formula; symmetry; case; functional; remark; result; experiment
YScO3 (yttrium scandate); R3, no. 146; titanium-for-scandium substitution (site 2 of 2), 1 in every 8 substituted; r2SCAN+rVV10; -; "calculated widest band gap in the vicinity of the Fermi level 3.514 eV; calculated HOMO-LUMO gap 0.951 eV"; YScO3 (phase not stated): band gap 5.8 eV (film, co-sputtered on Ge)
NaSc15C12 (sodium scandium carbide); R3, no. 146; -; MS1; -; "calculated widest band gap in the vicinity of the Fermi level 0.574 eV; calculated HOMO-LUMO gap 0.000 eV"; -
Ba2LuInSe5 (barium lutetium indium selenide); P2_1, no. 4; neutral indium on the lutetium site, 36-atom host supercell; HISS; -; "calculated widest band gap in the vicinity of the Fermi level 2.376 eV; calculated HOMO-LUMO gap 2.376 eV"; -
wolframite-type ferric vanadate; P2/c, no. 13; neutral native oxygen interstitial, 24-atom host supercell; HSE06; "not the ground state; doubtful: the cell isn't fully relaxed"; "calculated widest band gap in the vicinity of the Fermi level 2.495 eV; calculated HOMO-LUMO gap 2.495 eV; cell spin magnetic moment 20 Bohr magnetons; maximum site-projected spin moment 4.082 Bohr magnetons"; undoped FeVO4 (P-1): optical gap 2.1 eV
As5Ga7P2; I-4m2, no. 119; tellurium-for-arsenic substitution (site 3 of 3), 1 in every 10 substituted; PBEsol; -; "calculated widest band gap in the vicinity of the Fermi level 0.599 eV; calculated HOMO-LUMO gap 0.000 eV"; -
tetragonal BaTiO3; P4mm; S substituting for O (next to 1 Ti), 16.7% S; r2SCAN; doubtful: the cell's symmetry or starting geometry may have kept it from a lower structure; "calculated widest band gap in the vicinity of the Fermi level 0.704 eV; calculated HOMO-LUMO gap 0.704 eV"; undoped BaTiO3 (tetragonal, P4mm): band gap 3.2 eV
wurtzite gallium(III) phosphide; -; -; DD-RSH-CAM; -; "calculated widest band gap in the vicinity of the Fermi level 2.235 eV; calculated HOMO-LUMO gap 2.235 eV"; GaP (P63mc): band gap 2.19 eV (nanostructure, film, 10 K, photoluminescence excitation)
AsGa4In3Sb6; P1, no. 1; neutral gallium on the indium site (site 3 of 3), 28-atom host supercell; PBEsol0; -; "calculated widest band gap in the vicinity of the Fermi level 0.831 eV; calculated HOMO-LUMO gap 0.831 eV"; -
Li2Nb2Se3S; P3m1; W substituting for Nb (next to 3 S and 3 Se), 1 in 8; LDA (VWN); -; "calculated widest band gap in the vicinity of the Fermi level 0.476 eV; calculated HOMO-LUMO gap 0.000 eV"; -
AgCu2PS4; Pmn21; -; PBEsol+D3(BJ); -; "calculated widest band gap in the vicinity of the Fermi level 1.085 eV; calculated HOMO-LUMO gap 1.085 eV"; -
O1-nickel dioxide; -; indium-for-nickel substitution, 1 in every 9 substituted; r2SCANh; -; "calculated widest band gap in the vicinity of the Fermi level 1.078 eV; calculated HOMO-LUMO gap 0.000 eV"; -
Sr5Bi2O2 (strontium bismuth oxide); P4/mmm, no. 123; -; mBEEF; -; "calculated widest band gap in the vicinity of the Fermi level 0.925 eV; calculated HOMO-LUMO gap 0.925 eV"; -